| compound | space group | case | functional | remark | volume [Å³ per atom] | lab value |
|---|---|---|---|---|---|---|
| hexagonal SnInCa | No. 194 | pressurized to 1 GPa | DFT-PBEsol | - | 25.6 | - |
| Br | C2/m | - | r²SCAN+rVV10 | - | 32.7 | Br (Cmce): volume 31.89 Å³/atom (5 K, diffraction) |
| MoPd | R-3m | - | DFT-r2SCAN | - | 15.2 | - |
| monoclinic HfPbSiO$_{5}$ | No. 15 | ε$_{biax}$ = -0.75% in the (100) plane | DFT-PBEsol | - | 13.4 | - |
| hexagonal CoYGe | No. 194 | - | DFT (LDA) | - | 16.9 | - |
| orthorhombic Li$_{4}$Rb$_{3}$KTe$_{4}$ | No. 42 | - | DFT-PBEsol | - | 30.9 | - |
| monoclinic Ni$_{4}$TiZrHfAs$_{3}$P | No. 6 | ε$_{biax}$ = -2% in the (001) plane | MACE-MPA-0 (machine-learned potential) | - | 15.0 | - |
| rhombohedral Al$_{2}$In$_{2}$ScN$_{5}$ | No. 160 | - | DFT-r2SCAN | - | 13.3 | - |
| C15 Cr$_{2}$Nb | No. 227 | +1% uniaxial strain parallel to [110] | DFT-r2SCAN | - | 13.7 | unstrained Cr2Nb (Fd-3m): volume 14.13 Å³/atom (diffraction) |
| Cu2CrSiSe4 | Pmn21 | - | PET-OMat-S (machine-learned potential) | - | 22.0 | - |
| tetragonal Pt$_{2}$FeTa | No. 139 | FM configuration | WC | - | 14.6 | - |
| Be2HgZn2Se5 | R3m | -1.5% uniaxial strain along [11-20] | DFT-PBEsol | - | 21.2 | - |
| beta-Ni$_{2}$P$_{2}$O$_{7}$ | - | - | DFT-r2SCAN | - | 10.4 | Ni2P2O7 (P21/c): volume 10.42 Å³/atom (diffraction) |
| orthorhombic TaScO$_{4}$ | No. 18 | - | DFT-r2SCAN | - | 11.7 | - |
| trigonal Sn$_{4}$Ge$_{2}$STe$_{5}$ | No. 156 | - | DFT-PBEsol | - | 28.1 | - |
| Ta2VSnSe8 | P3m1 | -2% uniaxial strain along [11-20] | r²SCAN+rVV10 | - | 22.9 | - |
| tetragonal SnAl$_{2}$BaO$_{6}$ | No. 123 | - | MS-PBEl | - | 10.9 | - |
| monoclinic Ge$_{6}$Si$_{5}$C$_{3}$ | No. 8 | -2% uniaxial strain parallel to [001] | SevenNet-0 (machine-learned potential) | doubtful: it relaxed to a cell whose proportions differ from the given one's by over 8% | 16.6 | - |
| monoclinic UNa$_{2}$S$_{3}$ | No. 12 | - | DFT-r2SCAN | - | 23.2 | - |
| monoclinic GaAgMg$_{2}$SeS$_{3}$ | No. 8 | - | SevenNet-0 (machine-learned potential) | - | 23.6 | - |
| triclinic C$_{14}$H$_{12}$N$_{2}$S$_{4}$ | No. 2 | - | r²SCAN+D3(BJ) | - | 10.9 | - |
| orthorhombic Sr$_{2}$Si$_{3}$ | No. 63 | ε$_{biax}$ = +2.4% in the (001) plane | DFT-PBEsol | - | 24.8 | - |
| C6H8N2O2 | P21/c | at 1.5 GPa | r²SCAN+D3(BJ) | - | 7.8 | C6H8N2O2 (P21/c) at ambient pressure: volume 9.13 Å³/atom (100 K, diffraction) |
| trigonal InVSbF$_{6}$ | No. 143 | FM configuration | DFT (LDA) | doubtful: it relaxed to a cell whose proportions differ from the given one's by over 8% | 13.7 | - |
| tetragonal PdIr$_{3}$Sm$_{2}$Si$_{4}$ | No. 115 | - | SevenNet-0 (machine-learned potential) | - | 17.4 | - |
| hexagonal Zn$_{4}$Lu$_{3}$Si$_{2}$ | No. 189 | - | r²SCAN+SOC | - | 17.6 | - |
| SnHg2STe2 | C2/m | - | MACE-MPA-0 (machine-learned potential) | - | 29.4 | - |
| orthorhombic Ni$_{4}$PtCoW$_{6}$ | No. 38 | ε$_{biax}$ = -1.5% in the (100) plane | SevenNet-0 (machine-learned potential) | - | 13.7 | - |
| tetragonal ZnSnPbSe$_{3}$ | No. 107 | - | DFT-HSE06 | - | 26.3 | - |
| monoclinic Au$_{4}$Y$_{4}$SiGe$_{3}$ | No. 8 | ε$_{biax}$ = -2.4% in the (010) plane | DFT-HSE06 | - | 20.0 | - |
| tetragonal SnPd$_{2}$SrP | No. 107 | - | DFT-PBEsol | - | 20.1 | - |
| rhombohedral SnLa$_{2}$Br$_{2}$ | No. 166 | - | r²SCAN+D3(BJ) | - | 35.9 | - |